Calculated properties

compound	symmetry	system	theory	result	measured
tetragonal La1 Mn2 Si2(105) slab	I4/mmm, no. 139	-	r2SCAN	work function 3.47 eV	-
CsCl-type RhZn	-	-	r2SCAN	phonon-limited resistivity at 300 K along the best direction in r2SCAN, with any correction for spin-orbit coupling 4.70 μΩ cm	-
Cu3In2GaSe6	C2	-	r2SCAN+rVV10	formation energy -0.54 eV/atom	-
Pd3Pb2Te2	Pmmn	-	r2SCAN+rVV10	net magnetic moment 0.00 μB/atom	-
monoclinic B2 Ni3 Zn1(11-3) slab	C2/m, no. 12	no spin	r2SCAN	surface energy 1.85 J/m2	-
tetragonal As1 Ca2 O12 W2 Y1	I4_1/a, no. 88	-	HSE06	calculated band gap 5.46 eV	-
NiSi2	Fm-3m	(331) surface, no spin	r2SCAN	work function 4.80 eV	NiSi2 (Fm-3m): work function 5.03 eV
monoclinic Bi1 O2	C2/c, no. 15	-	r2SCAN+rVV10	calculated band gap 1.63 eV	band gap 2.0 eV (powder)